Calculated properties

When Be$_{2}$HgZnSe$_{4}$ [P3m1, trigonal] is calculated with HSE06, the calculated energy gap is 1.47 eV.
We ran PBEsol on Al2NP [P3m1] (at 7.5 GPa) (remark: without LO-TO splitting) and found that its top zone-centre optical mode is 680 1/cm.
We ran HSE06 on Na$_{2}$TiTeO$_{6}$ [Fm-3m, cubic] and found that its strong-absorption onset (α = 10 μm⁻¹) is 4.815 eV, its R at 589 nm is 10.71 %, its 589 nm refractive index is 1.973, its optical extinction coefficient at a wavelength of 589 nm is 0.000, its 193 nm refractive index is 1.453 and its optical extinction coefficient at a wavelength of 193 nm is 0.946.
We ran MS-B86bl on rutile-type IrO$_{2}$ (+3% uniaxial deformation along [001], cell otherwise fixed) and found that its N(E) within ~0.2 eV of E$_{F}$ is 0.509 states/eV per atom, its ΔE vs. the undeformed cell is 18.18 meV/atom and its σ (uniaxial, tension positive) is 18.03 GPa.
When ZnSnPAs (alloy, I-42d) is measured, the thermal conductivity is 2.3 W/(m K) (300 K, flash thermal diffusivity). When ZnSnPAs [I2$_{1}$2$_{1}$2$_{1}$, orthorhombic] is calculated with r2SCAN, the frequency of the lowest Γ-point optical mode (negative values denote imaginary frequencies) is 75.11 1/cm, the average lattice thermal conductivity at 300 K is 23.95 W/m·K and the mean phonon thermal conductivity κ$_{ph}$ at 300 K, excluding phonon-isotope scattering is 24.78 W/m·K.
We ran SevenNet-0 (machine-learned potential) on RbHI$_{2}$ [I4/mcm, tetragonal] and found that its bulk modulus K is 6 GPa.
Measurements on Cd0.25Zn0.75S (alloy, P63mc) find a band gap of 3.2 eV (film, optical absorption). We ran TASK on CdZn$_{3}$S$_{4}$ [P-4m2, tetragonal] and found that its calculated energy gap is 3.34 eV.
Experimentally, MgTe (β, wurtzite, P63mc) at ambient pressure has a band gap of 3.49 eV (direct). When wurtzite MgTe [P63mc] (at 2 GPa) is calculated with sX-LDA, the calculated energy gap is 3.30 eV.
We ran PET-OMAD-S (machine-learned potential) on Ru$_{2}$ZnAl$_{3}$ [Cmmm, orthorhombic] and found that its formation enthalpy is -0.53 eV per atom.
We ran PBEsol on RuRh$_{2}$Ag [P4/mmm, tetragonal] and found that its second-order elastic constant C$_{13}$ is 164.4 GPa, its second-order elastic constant C$_{33}$ is 316.5 GPa, its second-order elastic constant C$_{44}$ is 121.5 GPa, its unscreened plasma energy averaged over polarisation directions is 6.753 eV, its intraband plasma frequency ω$_{p}$ (E ∥ ab) is 7.263 eV and its Drude plasma energy ħω_p along the c axis is 5.595 eV.
When TiNiPd$_{2}$ [P4/mmm, tetragonal] is calculated with PET-OMat-S (machine-learned potential), the G$_{Hill}$ is 88.99 GPa, the Hill Young's modulus E$_{H}$ is 229.4 GPa, the second-order elastic constant C$_{11}$ is 265.8 GPa, the second-order elastic constant C$_{12}$ is 145.2 GPa, the second-order elastic constant C$_{13}$ is 138.0 GPa and the second-order elastic constant C$_{33}$ is 255.8 GPa.
When WMoO$_{6}$ [R3m, rhombohedral] (at 8 GPa) is calculated with PBEsol, the cell volume per atom is 13.3 Å^3/atom.
We ran HSE06 on Au2Al2SeS3 [C2] (on the lattice of Ag2Al2SeS3) and found that its calculated smallest valence-to-conduction band gap at the same k-point is 3.058 eV.
We ran r2SCAN on CsNaCdO$_{2}$ [C2/m, monoclinic] and found that its electron band mass is 0.32 m_0.
We ran r2SCAN on Ti$_{2}$NbSn [Fm-3m, cubic] and found that its cell volume per atom is 17.8 Å^3/atom.
In experiments on CuPN2 (I-42d), a = 4.503, c = 7.616 Å (powder X-ray diffraction). When chalcopyrite-type CuPN$_{2}$ is calculated with r2SCAN, the length of lattice vector a is 4.461 Å, the unit cell dimension c is 7.692 Å, the calculated density is 5.318 g/cm3 and the average nearest-neighbour interatomic distance is 1.760 Å.
In the lab, Ti6O (P-31m) shows a volume of 15.43 Å³/atom (diffraction). When Ti$_{6}$O [Cmmm, orthorhombic] is calculated with PBEsol, the cell volume per atom is 14.5 Å^3/atom.
When CoPb$_{2}$ [I4/mcm, tetragonal] is calculated with SCAN+rVV10, the formation enthalpy is 0.37 eV per atom.
When LuCoH$_{6}$ [R-3m, rhombohedral] (ε$_{biax}$ = +0.75% in the (0001) plane) is calculated with r2SCAN, the strain perpendicular to the (0001) plane is -0.410 %.
We ran r2SCAN on ZrMo$_{4}$VN$_{6}$ [R3, rhombohedral] and found that its calculated density is 8.381 g/cm3, its average nearest-neighbour interatomic distance is 2.132 Å, its length of lattice vector a is 5.047 Å, its unit cell dimension c is 16.44 Å and its average of the 6 shortest interatomic distances from the Mo site is 2.161 Å.
When InSbO$_{3}$ [R3m, rhombohedral] (at 1.5 GPa) is calculated with r2SCAN, the cell volume per atom is 15.5 Å^3/atom.
When CsLiMgO2 [C2/m] is calculated with HSE06, the calculated energy gap is 5.02 eV.
When CsSrIrH$_{6}$ [F-43m, cubic] is calculated with r²SCAN+SOC (remark: doubtful), the harmonic average of the effective mass of holes over crystal directions is 8.303 m_0.
We ran SevenNet-0 (machine-learned potential) on Sr2B2S5 [P1] and found that its cell volume per atom is 26.1 Å^3/atom.
We ran vdW-DF3-opt2 on Mo$_{3}$WO$_{12}$ [Cm, monoclinic] and found that its calculated smallest valence-to-conduction band gap at the same k-point is 1.230 eV.
We ran LDA on YAsS$_{2}$ [Cm, monoclinic] and found that its harmonic average of the effective mass of holes over crystal directions is 0.987 m_0.
We ran HSE06 on TiMo$_{3}$Si$_{2}$C$_{6}$ [P3m1, trigonal] (uniaxial strain ε = -0.75% along [0001]) and found that its calculated energy gap is 0.00 eV.
When MgGa (I41/a) is measured, the volume is 19.16 Å³/atom (diffraction). We ran r2SCAN on MgGa [R-3m, rhombohedral] and found that its cell volume per atom is 19.2 Å^3/atom.
When NbTi$_{5}$C$_{3}$N$_{3}$ [P4mm, tetragonal] is calculated with HSE06, the N(E) within ~0.4 eV of E$_{F}$ is 0.257 states/eV per atom.
When CoSnF$_{6}$ [R-3, rhombohedral] is calculated with HSEsol, the net magnetization is 0.38 μB/atom.
We ran r2SCAN on Mg$_{2}$GeO$_{4}$ [I-42d, tetragonal] and found that its formation enthalpy is -2.49 eV per atom.
When BaSe$_{2}$O$_{6}$ [R3, rhombohedral] is calculated with HSE06+D3(BJ), the cell volume per atom is 23.5 Å^3/atom.